First-principles data

Q: What does DFT-LDA give for MoVC₂ in P6₃/mmc, no. 194?
A: The average volume per atom is 9.5 Å^3/atom.

Q: What does DFT (PBEsol) give for Lu₄N₂Te₂Se in C2/m, no. 12?
A: The average volume per atom is 22.6 Å^3/atom.

Task: estimate the optB88-vdW result for CaAg₄Sb₂ in R3̄m, no. 166.
Answer: average volume per atom 23.0 Å^3/atom

Q: What does PET-OMat-S (machine-learned potential) give for Cr₃IrN in Pm3̄m, no. 221?
A: The average volume per atom is 11.1 Å^3/atom.

Q: What does DFT (PBEsol) give for Al₇P₅Sb₂ in R3m, no. 160?
A: The average volume per atom is 22.7 Å^3/atom.

Task: estimate the HSE06 hybrid DFT result for Mg₂CdHgTe₄ in P3m1, no. 156 (+1% biaxial strain in the (0001) plane).
Answer: average volume per atom 35.0 Å^3/atom

Q: What does r2SCAN meta-GGA give for Sc3Mn2Zn in P4/mmm (remark: doubtful)?
A: The average volume per atom is 19.2 Å^3/atom.

Task: estimate the r2SCAN meta-GGA result for Si5C2Ge3 in R3m (at 8 GPa).
Answer: average volume per atom 15.4 Å^3/atom

Q: What does r2SCAN+rVV10 give for rhombohedral BaTiO3 in R3m?
A: The average volume per atom is 12.8 Å^3/atom.
In the lab, it shows a volume of 12.84 Å³/atom (diffraction).

Q: What does HSE06 hybrid DFT give for Hf₈CuRuRh₂ in I4/mmm, no. 139?
A: The average volume per atom is 18.7 Å^3/atom.

Q: What does r2SCAN meta-GGA give for Nb₂AuC in P6₃/mmc, no. 194?
A: The average volume per atom is 15.0 Å^3/atom.

Q: What does DFT (PBEsol) give for In5As3O3 in Pmm2?
A: The average volume per atom is 25.3 Å^3/atom.